First-principles data

With PBE, we obtain for Au1 Bi1 In1 Pd1 [No. 216] a volume of 22.2 A^3/atom.
With PBE, we obtain for Fe1 O3 Ti1 [No. 160] a volume of 14.1 A^3/atom. When Fe1 O3 Ti1 (R-3) is measured, the volume is 10.53 Å³/atom (diffraction).